compound	symmetry	case	theory	remark	volume [Å³ per atom]	observed
Mg3SeTe2	Imm2	-	PET-MAD-S 1.6 (machine-learned potential)	-	31.1	-
LiNbO3-type InFeO3	R3c	+1% biaxial strain in the (11-20) plane	SevenNet-l3i5 (machine-learned potential)	not the ground state	11.9	unstrained InFeO3 (P63/mmc): volume 11.67 Å³/atom (296 K, diffraction)